Ca2SbTaO6 in I4/m, tetragonal by SevenNet-0 (machine-learned potential) -> average volume per atom 14.0 Å3/atom
Ba2H3NO6 in P-62m, +2.4% biaxial strain in the (0001) plane by WC -> average volume per atom 13.2 Å3/atom; vs experimental value: unstrained Ba2H3NO6 (P-62m): volume 13.09 Å³/atom (150 K, diffraction)
B4N3P in P-6m2, hexagonal by GFN1-xTB (tight binding) (remark: doubtful: it relaxed to a cell whose proportions differ from the given one's by over 8%) -> average volume per atom 10.5 Å3/atom
lithium bismuth vanadium oxide (Li2BiVO6) in P4/m, tetragonal by MACE-MPA-0 (machine-learned potential) -> average volume per atom 11.7 Å3/atom
CrSb in P63/mmc, started as wurtzite by MACE-MPA-0 (machine-learned potential) -> average volume per atom 26.2 Å3/atom
dimagnesium silicate (Mg2SiO4) in P-3m1, trigonal, +1.5% equibiaxial strain in (10-10) by PET-OMat-S+D3(BJ) (machine-learned potential) -> average volume per atom 10.7 Å3/atom; vs experimental value: unstrained Mg2SiO4 (Pnma): volume 10.37 Å³/atom (295 K, diffraction)
nickel antimonide (Ni3Sb) in P6_3/mmc, hexagonal, +1% equibiaxial strain in (0001) by PBEsol -> average volume per atom 12.6 Å3/atom; vs experimental value: unstrained Ni3Sb (Pmmn): volume 13.02 Å³/atom (diffraction)
intermetallic MnCoNi4Al4 in P4mm, tetragonal by PBE -> average volume per atom 12.1 Å3/atom
LaBiTi2O6 in P4/mmm by PET-OMat-S (machine-learned potential) -> average volume per atom 12.6 Å3/atom
hafnium rhenium manganese phosphide (Hf9Re3MnP) in P6_3/mmc, hexagonal by PBE -> average volume per atom 19.1 Å3/atom
V4NbN5 in R-3m by GFN1-xTB (tight binding) -> average volume per atom 8.0 Å3/atom
2H-WTe2 in P63/mmc by rev-vdW-DF2 -> average volume per atom 25.5 Å3/atom
ordered PtGe0.25Si0.75 in Pm, monoclinic, uniaxial [100] strain of +1.2% by PBE -> average volume per atom 15.9 Å3/atom
magnesium cadmium zinc oxide (Mg4CdZnO6) in P2/m, monoclinic, under 12 GPa pressure by PBEsol -> average volume per atom 9.4 Å3/atom
ruthenium iridium oxide (RuIrO4) in Cmmm, orthorhombic, -1.5% equibiaxial strain in (100) by r²SCAN -> average volume per atom 10.4 Å3/atom
MoSi2-type Au2Al, under 8 GPa pressure by PBEsol -> average volume per atom 15.4 Å3/atom